With DFT (r2SCAN), we obtain for Sm3Si6N11 (P4bm) a bulk modulus K of 159 GPa.

Experimentally, SnSe (Pnma) has a bulk modulus of 31 GPa (isothermal). With DFT (r2SCAN), we obtain for α-SnSe a bulk modulus K of 24 GPa.

Calculations on MgCrVP2O8F2 (P-1) with r2SCAN+U yield a bulk modulus K of 105 GPa.

Calculations on TaPtGa (P63/mmc) with DFT (r2SCAN) yield a bulk modulus K of 218 GPa.

Calculations on Ag2HgAl2 (I4/mmm) with r2SCAN+rVV10 yield a bulk modulus K of 91 GPa.

Calculations on Ti3Nb3SbTe13 (R3m) with r2SCAN+rVV10 yield a bulk modulus K of 91 GPa.

With r2SCAN+U, we obtain for Bi2FeGaO6 (R3) a bulk modulus K of 112 GPa.

Calculations on SbTe3 (Im-3m) with r2SCAN+rVV10 yield a bulk modulus K of 58 GPa.